| Crystal | Symmetry | System | Method | Remark | Result | measured |
|---|---|---|---|---|---|---|
| (110) orthorhombic InCu3O2 surface | #64 | slab thickness = 6.9 Å | hybrid DFT (HSE06) | doubtful: it includes the strain energy of another functional's geometry | surface energy 0.53 J/m2 | - |
| monoclinic Y5ScN6 | #12 | - | DFT (r2SCAN) | doubtful | mean electron effective mass 0.21 m_e | - |
| tetragonal RhCu | #141 | neutral antisite Rh on the Cu sublattice (RhCu), 32-atom simulation cell | DFT (PBEsol) | - | density of states within about 0.4 eV of the Fermi level 1.185 states/eV per atom | - |
| (100) tetragonal BaCaZn surface | #129 | slab thickness = 9.6 Å | DFT-LDA | - | calculated band gap 0.00 eV | - |
| cubic Ta2VFe | #225 | - | PBEsol+DMFT | - | largest lasting moment of a d shell in the paramagnet 0.372 μB; largest instantaneous moment of a d shell 1.830 μB; mass enhancement of the quasiparticles 1.322 | - |
| orthorhombic NbVO5 | #62 | - | DFT (r2SCAN) | - | lattice constant a 11.90 Å; lattice constant b 5.557 Å; lattice constant c 6.981 Å | - |
| (001) triclinic Pt4Cu5Al surface | #2 | slab thickness = 11.5 Å | DFT (PBEsol) | - | work function 5.12 eV | - |
| (001) orthorhombic potassium cyanide surface | #59 | slab thickness = 15.8 Å | r2SCAN+rVV10 | - | calculated band gap 5.12 eV | - |
| orthorhombic zinc metagermanate | #62 | - | DFT (PBEsol) | - | calculated smallest direct gap 1.955 eV | - |
| (10-10) trigonal Pt2In3 surface | #164 | slab thickness = 3.9 Å | MACE-MPA-0 (machine-learned potential) | - | surface energy 0.97 J/m2 | - |
| monoclinic Au7Al5 | #12 | Pd on the Au site (PdAu) (next to 4 Al and 9 Au), 1 in every 21 substituted | hybrid DFT (HSE06) | - | substitution energy -1.18 eV | - |
| (11-20) trigonal Hf2Ni3CuAl2 surface | #156 | slab thickness = 6.1 Å | DFT-LDA | - | density of states within about 0.2 eV of the Fermi level 0.868 states/eV per atom | - |
| orthorhombic TaMoCo5Pt | #38 | Hf on the Ta site (HfTa), 1 in every 4 substituted | DFT (r2SCAN) | - | density of states within about 0.4 eV of the Fermi level 0.698 states/eV per atom; spin polarisation near the Fermi level -21.33 %; net spin moment of the cell 16.2 μB; largest spin moment on one atom 1.207 μB | - |
| SrMg2PtIn | I4mm | - | PET-OMAD-S (machine-learned potential) | - | formation energy -0.51 eV/atom | - |
| trigonal Nb4VC2N3 | #156 | - | DFT (PBEsol) | - | density of states within about 0.4 eV of the Fermi level 0.489 states/eV per atom | - |
| (001) monoclinic calcium nitride surface | #12 | slab thickness = 15.1 Å | PBEsol+D3(BJ) | - | calculated band gap 0.00 eV | bulk Ca3N2 (α, anti-bixbyite, Ia-3): band gap 1.55 eV |
| rhombohedral InGa3S4 | #160 | neutral antisite In on the S sublattice (InS) (site 2 of 4), 32-atom simulation cell | rVV10 | doubtful: the moment doesn't fit the electron count, so bands are partly filled on this k-mesh | net spin moment of the cell 0.555 μB; largest spin moment on one atom 0.053 μB | - |
| orthorhombic Gd2SnS5 | #55 | Ca on the Gd site (CaGd), 1 in every 8 substituted | DFT (PBEsol) | doubtful | net spin moment of the cell 48.56 μB; largest spin moment on one atom 6.917 μB | - |
| monoclinic RbAg3S2 | #12 | P on the S site (PS) (site 2 of 2), 1 in every 12 substituted | DFT (r2SCAN) | - | calculated widest gap near the Fermi level 0.454 eV; calculated gap between filled and empty levels 0.000 eV | - |
| Ti6Ga2As | P-62m | - | AM05 | doubtful: it includes the strain energy of another functional's geometry | formation energy -0.60 eV/atom | - |
| fergusonite yttrium niobate | #15 | Na on the Nb site (NaNb), 1 in every 4 substituted | hybrid DFT (HSE06) | - | calculated widest gap near the Fermi level 2.812 eV; calculated gap between filled and empty levels 2.812 eV; net spin moment of the cell 4 μB; largest spin moment on one atom 0.847 μB | YNbO4 (C2/c): optical gap 4.4 eV (at an unstated temperature, from Tauc plots of transmittance, on a single crystal) |
| orthorhombic Ga8As3Sb5 | #38 | Se on the Sb site (SeSb) (site 3 of 4), 1 in every 10 substituted | PET-OMat-S+D3(BJ) (machine-learned potential) | - | substitution energy -0.50 eV | - |
| (11-20) hexagonal Zr2Se surface | #194 | slab thickness = 5.2 Å | r2SCAN+SOC | - | work function 3.59 eV | - |
| (100) tetragonal BeAg2SnS4 surface | #82 | slab thickness = 5.6 Å | HISS | - | calculated band gap 3.19 eV | - |